Calculated properties

1. orthorhombic Ge2N2O [Cmc2_1], -1% uniaxial strain along [010]: LDA hole mass (harmonic mean over directions) 2.183 m_e, energy relative to the unstrained cell 0.594 meV/atom, uniaxial stress, positive in tension -1.432 GPa
2. Sr5Pt2Sn [I4/mcm]: HSE06 computed band gap 0.00 eV
3. orthorhombic WRh2MnO8 [Cmmm], -3.6% biaxial strain in the (100) plane: PBEsol density of states within about 0.4 eV of the Fermi level 0.412 states/eV per atom, spin polarisation near the Fermi level 10.62 %, largest spin moment on one atom 2.127 μB, energy relative to the unstrained cell 56.16 meV/atom, mean in-plane stress, positive in tension -25.52 GPa
4. monoclinic HgMg4O5 [C2/m]: SevenNet-0 (machine-learned potential) bulk modulus 140 GPa
5. trigonal Ga2B2N3As [P3m1]: OFR2 (remark: doubtful: it includes the strain energy of another functional's geometry) formation energy -0.24 eV/atom
6. triclinic In2ZnS2TeSe [P1]: PBEsol hole mass (harmonic mean over directions) 0.229 m_e, median energy of the optical transitions 4.489 eV
7. trigonal Al2Cd2S2Se3 [P-3m1]: r2SCAN+D3(BJ) hole mass (harmonic mean over directions) 0.493 m_e
8. Cs3RbS2 [P-4m2]: PBEsol volume 41.6 Å³/atom
9. rhombohedral AlAg2NaCl6 [R3], +1.6% biaxial strain in the (10-10) plane: HSE06 computed band gap 4.31 eV
10. monoclinic NiMg2SrF8 [P2/m]: MACE-MPA-0 (machine-learned potential) shear modulus (Hill average) 34.66 GPa, Young's modulus (Hill average) 90.66 GPa, Poisson's ratio (Hill average) 0.308, longitudinal speed of sound in a polycrystal 5.899 km/s, transverse speed of sound in a polycrystal 3.107 km/s, elastic Debye temperature 435.8 K
11. CaFeNiSi2 [F222]: SevenNet-0 (machine-learned potential) transverse speed of sound in a polycrystal 3.051 km/s, elastic Debye temperature 409.6 K
12. tetragonal Cs2SnCl6 (cesium tin(IV) chloride) [I4/mmm], started as P21/c: PBEsol volume 30.6 Å³/atom [expt.: Cs2SnCl6 (Fm-3m): volume 30.77 Å³/atom (diffraction)]
13. trigonal Mo2SnSe4Te2 [P3m1]: TASK density of states within about 0.2 eV of the Fermi level 0.178 states/eV per atom
14. orthorhombic VBa3N3 [Cmcm], on the lattice of Sr3VN3: r2SCAN mean distance to the nearest neighbour 2.167 Å, mean distance from the Ba site to its 5 nearest neighbours 2.760 Å
15. AgAu2AsS4 [Pmn21]: PBEsol computed smallest direct gap 0.971 eV
16. cubic HgKBr3 [Pm-3m]: SCAN (remark: doubtful: it includes the strain energy of another functional's geometry) formation energy -1.16 eV/atom [expt.: HgKBr3 (phase not stated): formation enthalpy -550.2 kJ/mol, or -1.1405 eV/atom]